rhombohedral Mg-Y-Cu compound Mg4YCu2 (R-3m) was studied in PBEsol, where its calculated band gap equals 0.00 eV.
Ni2AuSn2 (P3m1) was studied in HSE06, where its calculated band gap equals 0.00 eV.
Within HSE06@PBE, monoclinic AgBi2S3Cl (010) (P21/m) (6.0-Å-thick slab) is found to have a calculated band gap of 1.90 eV.
Within HSE06, orthorhombic Nb-Mo-Rh compound Nb6Mo5Rh (001) (Immm) (6.8-Å-thick slab) is found to have a calculated band gap of 0.00 eV.
Within HISS, tetragonal In-Ga compound InGa3 (I4/mmm) is found to have a calculated band gap of 0.00 eV.
tetragonal Mo5B2P (I4/mcm) was studied in HSE06, where its calculated band gap equals 0.00 eV.
tetragonal lanthanum antimonide La2Sb (101) (P4/nmm) (8.2-Å-thick slab) was studied in r2SCAN+SOC, where its calculated band gap equals 0.00 eV. Experimentally, bulk La2Sb (I4/mmm) has a band gap of 0 eV (a metal, no gap).
Within AM05, monoclinic BeSnPBi (Cc) is found to have a calculated band gap of 0.00 eV.